Computed values

PBE predicts that vanadium pentasulfide (I4/mmm) has an atomic volume of 29.3 Å3/atom.
rigid-ion Morse (force field) gives Ba2Zn3O5 (Immm) (pressure: 4 GPa) an atomic volume of 13.5 Å3/atom.
EAM (force field) predicts that TiTaCo8Cu2 (R3m) has an atomic volume of 12.5 Å3/atom.
PBE gives Al2PSb (R3m) (biaxially strained by +1% in the (0001) plane) an atomic volume of 25.6 Å3/atom.
rigid-ion Morse (force field) gives MgZnO2 (P3m1) (biaxially strained by +3.6% in the (0001) plane) (remark: doubtful: it relaxed to a cell whose proportions differ from the given one's by over 8%) an atomic volume of 10.7 Å3/atom.
PET-MAD-S 1.6 (machine-learned potential) gives GeSiO4 (Cc) (-0.8% biaxial strain in the (001) plane) an atomic volume of 15.2 Å3/atom.
SevenNet-l3i5 (machine-learned potential) gives HfZrTaN3 (P3m1) an atomic volume of 11.5 Å3/atom.
r2SCAN predicts that rock-salt cesium bromide has an atomic volume of 49.0 Å3/atom.
PBE predicts that InGaNAs (R3m) has an atomic volume of 19.8 Å3/atom.
In experiments on unstrained KCrS2 (R-3m), the volume is 19.99 Å³/atom (diffraction). SevenNet-0 (machine-learned potential) predicts that O3-potassium chromium disulfide (biaxially strained by -3.6% in the (0001) plane) has an atomic volume of 19.7 Å3/atom.
Experimentally, TaC (Fm-3m) has a volume of 11.04 Å³/atom (diffraction). AM05 predicts that zinc-blende tantalum carbide has an atomic volume of 13.7 Å3/atom.
PET-OMat-S (machine-learned potential) predicts that CuPt-ordered In2AsSb (R3m) has an atomic volume of 33.1 Å3/atom.
SevenNet-0 (machine-learned potential) predicts that In2GaSbAs2 (P3m1) (uniaxially strained by +0.8% along [0001]) has an atomic volume of 29.9 Å3/atom.
PBEsol gives CaCuP (P63/mmc) an atomic volume of 17.9 Å3/atom.
As measured, unstrained NaMnAs (P4/nmm) has a volume of 20.87 Å³/atom (diffraction). LDA gives NaMnAs (P4/nmm) (biaxially strained by -2.4% in the (110) plane) an atomic volume of 17.6 Å3/atom.
PBEsol gives MoSiC2 (P3m1) an atomic volume of 11.4 Å3/atom.